First-principles data

Task: estimate the HSE06 result for RhNaSe2 in #164.
Answer: theoretical smallest direct gap 1.838 eV

Q: What does HSE06 give for K2TlInBr4 in P2/m?
A: The theoretical smallest direct gap is 3.604 eV.

In experiments on Sn3SSe5 (alloy, P-3m1), the optical gap is 1.41 eV (300 K, piezoreflectance).
Task: estimate the HSE06 result for Sn3SSe5 in #156.
Answer: theoretical smallest direct gap 1.274 eV

Q: What does HSE06+D3(BJ) give for BiSbTe3 in Pmn21?
A: The theoretical smallest direct gap is 0.956 eV.

Q: What does PBEsol give for tetragonal scheelite VBiO4?
A: The theoretical smallest direct gap is 2.161 eV.

Q: What does HSE06 give for Al3AsSb2 in Pmm2?
A: The theoretical smallest direct gap is 1.339 eV.

As measured, La2O3 (C-form, Ia-3) has an optical gap of 5.6 eV (film, onset of strong absorption, UV absorption edge).
Task: estimate the HSE06 result for hexagonal La2O3.
Answer: theoretical smallest direct gap 5.404 eV

Q: What does WC give for wurtzite SiGe ((0001) biaxial strain, ε = +1.2%)?
A: The theoretical smallest direct gap is 0.192 eV.

Task: estimate the r²SCANh result for Li2MgZnN2 in R3m.
Answer: theoretical smallest direct gap 2.631 eV

Q: What does PBE0 give for CsHBrI in #6?
A: The theoretical smallest direct gap is 5.602 eV.

When unstrained NbBiO4 (P-1) is measured, the band gap is 3.36 eV (powder, diffuse reflectance).
Task: estimate the HSE06 result for NbBiO4 in #5 (constrained to the BiVO4 lattice).
Answer: theoretical smallest direct gap 4.835 eV and median energy of optical transitions 8.918 eV

Experiment gives unstrained CdGeP2 (I-42d) a band gap of 1.8 eV.
Task: estimate the PBE0 result for CdGeP2 chalcopyrite ((001) biaxial strain, ε = -0.5%).
Answer: theoretical smallest direct gap 2.385 eV, E_strained − E_unstrained 0.371 meV atom⁻¹ and average in-plane normal stress (+ tensile, − compressive) -0.532 GPa

Q: What does RS-DDH give for SnMg4SiO8 in #156?
A: The theoretical smallest direct gap is 6.262 eV.

Task: estimate the HSE06 result for ZnCd2PbSe4 in #6.
Answer: theoretical smallest direct gap 1.998 eV

Q: What does HSE06 give for MgHg2ZnS4 in R3m?
A: The theoretical smallest direct gap is 1.563 eV.

Task: estimate the DD-r²SCANH result for In2Br4ICl in Cm (on the lattice of Sc2Br4ICl).
Answer: theoretical smallest direct gap 4.616 eV

Task: estimate the r²SCANh result for GeSiC2 in #187 (under an applied pressure of 4.5 GPa).
Answer: theoretical smallest direct gap 2.300 eV

Task: estimate the PBEsol result for Zn2Cd3MgSe6 in #156.
Answer: theoretical smallest direct gap 0.783 eV

Q: What does HSE06 give for AlAuS2 in #13 (uniaxially strained by +0.75% along [001])?
A: The theoretical smallest direct gap is 2.271 eV, the E_strained − E_unstrained is 0.389 meV atom⁻¹ and the uniaxial stress σ (positive in tension) is 0.878 GPa.

In experiments on Nb2O5 (orthorhombic, Pbam), the band gap is 3.5 eV.
Q: What does HSE06 give for R-Nb2O5?
A: The theoretical smallest direct gap is 4.432 eV.

Q: What does HSE06 give for MgGeAs2 in I-42d?
A: The theoretical smallest direct gap is 1.540 eV.

Q: What does SCAN0 give for AlGaIn2P4 in #115?
A: The theoretical smallest direct gap is 3.096 eV.

Task: estimate the HSE06 result for GaCu2BTe4 in #82 (uniaxially strained by -0.5% along [100]).
Answer: theoretical smallest direct gap 1.862 eV

Task: estimate the GW (G0W0@r²SCAN) result for Al2Sc3N5 in #12.
Answer: theoretical smallest direct gap 2.811 eV